1. Ag1 Cl2 Cu1 [No. 160], pressure: 6 GPa: GFN1-xTB (tight binding) (remark: without LO-TO splitting) highest Γ-point phonon frequency 322 cm-1
2. Cs2GeBrI5 [I4mm]: LDA (remark: without LO-TO splitting) highest Γ-point phonon frequency 185 cm-1
3. Ba1 In2 [No. 129], -4.5% [110] uniaxial strain: PBEsol (remark: without LO-TO splitting) highest Γ-point phonon frequency 137 cm-1
4. Ca1 S1 Sr1 Te1 [No. 160]: MACE-MPA-0 (machine-learned potential) (remark: without LO-TO splitting) highest Γ-point phonon frequency 192 cm-1
5. Hg1 Mg2 Se1 Te2 [No. 156], in the unit cell of Cd2HgSeTe2: PBEsol (remark: without LO-TO splitting) highest Γ-point phonon frequency 259 cm-1
6. BaSrO2 [P4/mmm], at 12 GPa: PBEsol (remark: without LO-TO splitting) highest Γ-point phonon frequency 344 cm-1
7. hexagonal diamond (C): PET-MAD-S 1.6 (machine-learned potential) (remark: without LO-TO splitting) highest Γ-point phonon frequency 1268 cm-1 [experiment: C (diamond, Fd-3m): highest zone-centre phonon = 1332.3 cm⁻¹ (triply degenerate, only first-order mode, Raman)]
8. S1 Se1 Ti1, ultrathin sheet, in the unit cell of SnSSe: PBE (remark: without LO-TO splitting) highest Γ-point phonon frequency 282 cm-1
9. Mo2 O8 Ti1 V1 [No. 47]: PET-OMat-S (machine-learned potential) (remark: doubtful: it relaxed to a cell whose proportions differ from the given one's by over 8%; without LO-TO splitting) highest Γ-point phonon frequency 745 cm-1
10. Re [No. 194]: PBE (remark: without LO-TO splitting) highest Γ-point phonon frequency 171 cm-1
11. rhombohedral Al4C3 [No. 166], +1.2% equibiaxial strain in (11-20): PBE (remark: without LO-TO splitting) highest Γ-point phonon frequency 815 cm-1 [experiment: Al4C3 (R-3m): highest zone-centre phonon = 864 cm⁻¹ (the highest of six Raman-active modes, at room temperature, by Raman spectroscopy, on a powder)]
12. Cu2 Pb1 Se4 Sn1 [No. 82]: PET-OMat-S+D3(BJ) (machine-learned potential) (remark: without LO-TO splitting) highest Γ-point phonon frequency 215 cm-1